When Al0.8Ga0.2Sb (alloy, F-43m) is measured, the band gap is 1.49 eV (300 K, cast ingot, p-type 8.6e17 to 2.8e18 cm-3, optical). GaAl₄Sb₅ [R3m, no. 160] was studied in DFT-PBE, where its calculated smallest direct gap equals 0.534 eV. Experiment gives LaOI (P4/nmm) a band gap of 4.82 eV (powder, diffuse reflectance). PbFCl-type lanthanum oxyiodide was studied in DFT-PBE, where its calculated smallest direct gap equals 3.362 eV. Al₆MoO₁₂ [R3̄, no. 148] was studied in DFT-r2SCAN, where its calculated smallest direct gap equals 2.835 eV. In experiments on AlN (F-43m), the smallest direct gap is 5.93 eV (film, spectroscopic ellipsometry). Within DFT (LDA), cubic aluminum nitride [F4̄3m, no. 216] is found to have a calculated smallest direct gap of 4.043 eV. Measurements on CuInS0.5Se1.5 (alloy, I-42d) find a band gap of 1.0 eV (film, spray pyrolysis). Cu₂In₂SSe₃ [C2, no. 5] (+4.5% biaxial strain parallel to (100)) was studied in rSCAN (remark: doubtful: the gap is so narrow that the bands may be crossed or inverted), where its calculated smallest direct gap equals 0.021 eV. W₄S₇Te [Cm, no. 8] (uniaxially strained by +0.8% along [100]) was studied in HSE06@PBE, where its calculated smallest direct gap equals 1.966 eV. Rb₂Sn₂O₃ [R3̄m, no. 166] (at the lattice parameters of K₂Sn₂O₃) was studied in HSE06@PBE, where its calculated smallest direct gap equals 1.593 eV. Measurements on unstrained CaF2 (Fm-3m) find a smallest direct gap of 12.1 eV (far-UV reflectance). Within GW (G0W0@PBE), CaF2 [Fm-3m] (-2.4% biaxial strain in the (001) plane) is found to have a calculated smallest direct gap of 11.02 eV. Within DFT-PBE, cubic cesium calcium bromide (at 6 GPa) is found to have a calculated smallest direct gap of 4.835 eV. Within DFT-HSE06, Cu₂GaInO₄ [P3̄m1, no. 164] is found to have a calculated smallest direct gap of 3.015 eV. Within HSE06@PBE, GeSiN₂O [Cc, no. 9] is found to have a calculated smallest direct gap of 5.433 eV. 2H-copper aluminum oxide was studied in DFT-PBE, where its calculated smallest direct gap equals 2.557 eV.